Computed values

Crystal; Symmetry; Case; Method; Remark; Result; expt.
ZrPt3; P63/mmc; on the lattice of ZrNi3; PW91; doubtful; DOS within ~0.2 eV of E_F 0.116 states/eV per atom; -
alpha-Sn; -; +1% biaxial strain parallel to (001); DFT (PBEsol); -; "DOS within ~0.2 eV of E_F 0.075 states/eV per atom; Voigt–Reuss–Hill shear modulus 21.67 GPa; polycrystalline Young's modulus (Hill) 55.14 GPa; Poisson's ratio (Voigt–Reuss–Hill average) 0.273; polycrystalline longitudinal sound velocity 3.515 km s⁻¹; polycrystalline shear wave velocity 1.965 km s⁻¹"; "unstrained Sn (I41/amd): Young's modulus = 55 GPa (298 K), longitudinal speed of sound = 3.32 km/s (293 K, isotropic solid), transverse speed of sound = 1.61 km/s; unstrained Sn (tetragonal, I41/amd): shear modulus = 20.38 GPa (polycrystal), Poisson's ratio = 0.33 (298 K)"
Ca1 Ge2 Rh2; No. 139; -; WC; -; DOS within ~0.2 eV of E_F 0.317 states/eV per atom; -
rutile-type OsO2; -; -; LAK; -; DOS within ~0.2 eV of E_F 0.337 states/eV per atom; -
NbTa3; P4/mmm; on the lattice of NbMo3; r2SCAN meta-GGA; -; "DOS within ~0.2 eV of E_F 1.206 states/eV per atom; avg. Fermi velocity v_F 5.906 10⁵ m/s; intraband plasma frequency ω_p (isotropic average) 9.605 eV; intraband plasma frequency ω_p (E ∥ ab) 9.547 eV; c-axis Drude plasma frequency 9.718 eV; direction-averaged ρλ 3.990 10⁻¹⁶ Ω m²"; -
rock-salt TaC; Fm-3m; -; DFT-LDA; -; "DOS within ~0.2 eV of E_F 0.301 states/eV per atom; avg. Fermi velocity v_F 9.958 10⁵ m/s"; -
WC-type MoP; -; under 6 GPa; r2SCAN meta-GGA; -; "DOS within ~0.2 eV of E_F 0.353 states/eV per atom; avg. Fermi velocity v_F 6.667 10⁵ m/s; intraband plasma frequency ω_p (isotropic average) 5.649 eV; intraband plasma frequency ω_p (E ∥ ab) 5.321 eV; c-axis Drude plasma frequency 6.253 eV; direction-averaged ρλ 11.27 10⁻¹⁶ Ω m²"; -
D022 TiAl3; -; -; DFT (PBE); -; "DOS within ~0.2 eV of E_F 0.442 states/eV per atom; avg. Fermi velocity v_F 4.657 10⁵ m/s"; -
Au1 Sn2; No. 225; -; r2SCAN meta-GGA; -; "DOS within ~0.2 eV of E_F 0.499 states/eV per atom; avg. Fermi velocity v_F 10.21 10⁵ m/s; intraband plasma frequency ω_p (isotropic average) 7.791 eV; direction-averaged ρλ 8.968 10⁻¹⁶ Ω m²"; -
RuCuNb2; P4/mmm; -; PW91; -; "DOS within ~0.2 eV of E_F 0.843 states/eV per atom; avg. Fermi velocity v_F 3.185 10⁵ m/s"; -
fcc Ir; -; -3% biaxial strain parallel to (001); DFT (PBEsol); -; "DOS within ~0.2 eV of E_F 0.859 states/eV per atom; avg. Fermi velocity v_F 8.352 10⁵ m/s; intraband plasma frequency ω_p (isotropic average) 11.16 eV; intraband plasma frequency ω_p (E ∥ ab) 11.01 eV; c-axis Drude plasma frequency 11.45 eV; direction-averaged ρλ 3.558 10⁻¹⁶ Ω m²"; Ir (Fm-3m): product of resistivity and mean free path = 3.8 10⁻¹⁶ Ω m² (film, 295 K, by Fuchs' model, Fuchs-Sondheimer fit of resistivity against thickness)
rutile-type RuO2; -; -; LAK; -; DOS within ~0.2 eV of E_F 0.451 states/eV per atom; -